Computed values

Formula  Symmetry  Case  Method  Result  expt.
strontium selenate  I41/a  (001) plane strained biaxially by -0.75%  PET-MAD-S 1.6 (machine-learned potential)  E(ε) − E(0) 0.757 meV/atom; ⟨σ∥⟩ (tension positive) -1.195 GPa  -
TaMo2  P4/mmm  -  r²SCAN  ΔHf -0.16 eV/atom  -
VMo  Cmm2  -  PET-OMAD-S (machine-learned potential)  ΔHf -0.08 eV/atom  -
Co4RuWSi4  Cmmm  -  AM05  ΔHf -0.23 eV/atom  -
InAl2NP2  I-4m2  under uniaxial strain of -4.5% in the [001] direction  WC  E(ε) − E(0) 6.697 meV/atom; uniaxial normal stress (compression negative) -2.571 GPa  -
ordered In0.5GaAl0.5NAs  Pm  using the InGa2AlN2P2 cell parameters  MGGAC  density of states within about 0.2 eV of the Fermi energy 0.088 states/eV per atom  -
FeAl  Pm-3m  -  LDA  density of states within about 0.2 eV of the Fermi energy 1.116 states/eV per atom; average Fermi velocity 3.221 10⁵ m/s; spin polarization near the Fermi level -60.92 %; maximum local spin moment 0.666 μ_B  ordered moment 0 μB (for Fe)
ordered LaTa0.5Nb1.5Co2  C222  -  SG4  density of states within about 0.2 eV of the Fermi energy 0.662 states/eV per atom  -